Calculated properties

## LiScHfZrS₆ (C2)
r²SCAN+rVV10 results
average volume per atom: 21.2 Å³/atom

## ZrTiO₄ (C2/c)
HSE results
calculated minimum vertical gap between the valence and conduction bands: 4.86 eV
experimental value: ZrTiO4 (alloy, Pbcn): band gap 3.65 eV (diffuse reflectance at room temperature)